Crystal & Symmetry & System & Theory & Remark & Result & lab value \\
\hline
Li₂Ni₇Si₃ & I4/mmm & - & DFT (LDA) & - & crystallographic density Dx 7.06 g/cm3; density of states at the Fermi level 0.44 per eV per atom & - \\
cesium permanganate (CsMnO₄) & Pnma & - & DFT (r2SCAN) & - & heat of formation -1.60 eV atom⁻¹ & - \\
TiP₂Se₃S₃ & P1̄ & - & DFT (r2SCAN) & - & magnetic moment 0.00 μ_B/atom & - \\
CrMn2C2 & Pnma & no spin & DFT (PBE) & - & theoretical energy gap 0.00 eV & - \\
nickel selenide (NiSe) & R3m & - & DFT (r2SCAN) & - & crystallographic density Dx 7.15 g/cm3; signed distance to the hull of all other phases (positive above) 13 meV atom⁻¹; cohesive energy (E_coh) 3.93 eV atom⁻¹; density of states at the Fermi level 0.39 per eV per atom & density 7.22 g/cm³ (mäkinenite (γ), calculated from X-ray cell); NiSe (phase not stated): cohesive energy 728 kJ/mol (heats of formation) \\
K₃Ag & Fm3̄m & - & DFT (r2SCAN) & - & crystallographic density Dx 2.10 g/cm3; signed distance to the hull of all other phases (positive above) 165 meV atom⁻¹; cohesive energy (E_coh) 1.19 eV atom⁻¹; density of states at the Fermi level 0.41 per eV per atom & - \\
NaMgCrF₆ & C2 & - & r2SCAN+U & - & crystallographic density Dx 3.21 g/cm3 & - \\
Sr5SnBr6 & C2/m & - & DD-r2SCANH with spin-orbit coupling & - & DD-r2SCANH minimum direct gap minus fundamental gap 0.00 eV & - \\
BaMn₂Sb₂ & I4/mmm & - & DFT (r2SCAN) & - & largest local moment 4.15 μ_B; μ0M 0.00 T; energy advantage of parallel spin alignment over the best alternative arrangement -306.9 meV per magnetic atom & ordered moment 3.83 μB (tetragonal ThCr2Si2-type, single crystal, for Mn, 6 K, single-crystal neutron diffraction) \\
CoS₃ & Pnnm & - & r2SCAN+rVV10 & - & heat of formation -0.38 eV atom⁻¹ & - \\
cesium germanium bromide (CsGeBr₃) & Pmn2₁ & - & hybrid DFT (HSE06) & - & theoretical Eg (direct) 4.26 eV & - \\
TlCo(SO₄)₂ & C2/m & - & DFT (r2SCAN) & - & mean atomic volume 14.2 Å^3/atom & - \\
Lu5Ge3 & P63/mcm & - & DFT (r2SCAN) & - & heat of formation -0.87 eV atom⁻¹ & formation enthalpy -744.8 kJ/mol (298.15 K) \\
K2AgSbCl6 & Fm-3m & - & r2SCAN+rVV10 & - & mean atomic volume 29.0 Å^3/atom & - \\
LaAuO₃ & Pbcm & - & DD-r2SCANH with spin-orbit coupling & - & DD-r2SCANH minimum direct gap minus fundamental gap 0.00 eV & - \\
Ba₄MnO₅ & Immm & - & r2SCAN+U & - & mean atomic volume 18.9 Å^3/atom & - \\
NiAl₂GeO₆ & R3 & - & r2SCAN+U & - & shear modulus 135 GPa; E 341 GPa & - \\
LiMg2CuGe2 & P-4m2 & - & DFT (r2SCAN) & - & magnetic moment 0.00 μ_B/atom & - \\
Li11Mn2Rh4Ir3O20 & P-1 & - & r2SCAN+U & the magnetic order is undecided & magnetic moment 0.15 μ_B/atom & - \\
Eu₃SBr₄ & Amm2 & - & r2SCAN+rVV10 & - & heat of formation -2.25 eV atom⁻¹ & - \\
Cs₂AuCl₄ & Cmmm & - & HSEsol & - & mean atomic volume 33.9 Å^3/atom & - \\
niobium oxynitride (NbON) & P3m1 & - & r2SCAN+rVV10 & - & heat of formation -1.70 eV atom⁻¹ & - \\
CsAgCrF₆ & Imma & - & r2SCAN+rVV10 & - & largest local moment 2.09 μ_B; μ0M 0.16 T; abs((N_↑ − N_↓)/(N_↑ + N_↓)) at EF 100 %; energy advantage of parallel spin alignment over the best alternative arrangement 17 meV per magnetic atom & - \\
TaNiAl & F4̄3m & - & DFT (r2SCAN) & - & mean atomic volume 15.7 Å^3/atom & - \\